Formula  Space group  System  experiment  Theory  Remark  Result
In2HfSiO7  Cm  -  -  DD-r2SCANH  -  calculated smallest direct gap 5.744 eV
strontium bismuth tin oxide SrBi₂SnO₆  R3  -  -  HSE  -  calculated smallest direct gap 4.211 eV
SiS  Imma  -  -  rev-vdW-DF2  -  calculated smallest direct gap 0.251 eV
ZrSiS₄  I4₁/amd  at 1 GPa  -  GW (G0W0@PBE)  -  calculated smallest direct gap 2.770 eV
indium gallium aluminum nitride In₅Ga₂AlN₈  P3m1  -  -  HSE  -  calculated smallest direct gap 1.279 eV
Ba3SnO5  P-43m  on the lattice of Ba3GeO5  -  MS2  -  calculated smallest direct gap 1.541 eV
strontium magnesium lead nitride SrMg₃PbN₄  Cm  uniaxial strain ε = +3% along [001]  -  CAM-B3LYP  -  calculated smallest direct gap 4.402 eV
molybdenum telluride MoTe₂  P-6m2  at 2 GPa  MoTe2 (P63/mmc) at ambient pressure: smallest direct gap 1.03 eV (room-temperature photoluminescence)  evGW0@PBEsol  -  calculated smallest direct gap 1.477 eV; median energy of the optical transitions 3.728 eV
cesium palladium telluride Cs₂PdTe₂  Immm  -  -  GGA-PBEsol  -  calculated smallest direct gap 1.304 eV
sodium beryllium tin phosphide Na₂BeSnP₂  P3m1  -  -  HSE  -  calculated smallest direct gap 2.102 eV; hole mass (harmonic mean over directions) 0.296 m_e
C₇H₆ClNO₂  P-1  at 1.5 GPa  -  optB86b-vdW  -  calculated smallest direct gap 3.437 eV
yttrium zinc tin oxide Y₂ZnSnO₆  C2/m  at 2.5 GPa  -  HSE  -  calculated smallest direct gap 4.511 eV; median energy of the optical transitions 10.32 eV
AgSbSe  Pnma  uniaxial strain ε = +1.6% along [001]  -  B3LYP  doubtful: the run may have ended in a false, metastable or unconverged electronic or spin state  calculated smallest direct gap 0.259 eV
sodium zinc phosphide NaZnP  P-6m2  -  -  optB88-vdW  -  calculated smallest direct gap 0.975 eV
trirutile-type TiLi₂F₆  -  at 6 GPa  -  M08-HX  -  calculated smallest direct gap 10.84 eV
Sn₅S₄Se₆  P3m1  -  -  MS0  -  calculated smallest direct gap 1.129 eV
titanium tin sulfide TiSn₃S₈  R-3m  +2% (11-20) biaxial strain  -  GGA-PBEsol  -  calculated smallest direct gap 0.458 eV
C3H12AlN  R3m  on the lattice of C3H12GaN  -  r²SCAN  -  calculated smallest direct gap 5.988 eV
radium zinc phosphide RaZn₂P₂  P-3m1  -  -  HSE  -  calculated smallest direct gap 1.377 eV
SnPd2SeS2  C2/m  -  -  HSE  doubtful: it relaxed to a cell whose proportions differ from the given one's by over 8%  calculated smallest direct gap 1.025 eV
copper mercury tin sulfide Cu₂HgSnS₄  I-42m  uniaxial strain ε = -1.5% along [100]  unstrained Cu2HgSnS4 (I-42m): band gap 0.9 eV (powder, diffuse reflectance)  HSE  -  calculated smallest direct gap 0.772 eV
C₆H₅BrN₂  P-1  at 4 GPa  -  HISS+SOC  -  calculated smallest direct gap 3.180 eV
Cs3Cl2Br  P-3m1  -  -  HSE06@PBE  -  calculated smallest direct gap 5.820 eV
Sb₂O₃  P2₁/m  -  Sb2O3 (orthorhombic, Pccn): optical gap 3.3 eV  r2SCAN+D4  -  calculated smallest direct gap 3.322 eV
C2F3N  P21/c  at 1.5 GPa  -  DFT-LDA  -  calculated smallest direct gap 6.737 eV
La2Sc3GaN6  Pm  -  -  mTASK  -  calculated smallest direct gap 1.114 eV
delafossite CuYO₂  R-3m  +3% biaxial strain parallel to (0001), zero out-of-plane strain  -  B3LYP  -  calculated smallest direct gap 4.530 eV
AuAsSe₄  C2/c  -  -  HSE  -  calculated smallest direct gap 1.447 eV
SO₃  P-42₁c  at 3 GPa  -  LC-ωPBE  -  calculated smallest direct gap 13.59 eV
K₃AsS₄  I-43m  -  -  HSE  -  calculated smallest direct gap 3.332 eV; hole mass (harmonic mean over directions) 1.511 m_e
Zr3TeS5  P31m  -  -  HSE06+D3(BJ)  -  calculated smallest direct gap 1.790 eV
AlYCO  R-3m  uniaxial ε_[11-20] = -2.4%, ε⊥ = 0  -  MS0  -  calculated smallest direct gap 1.379 eV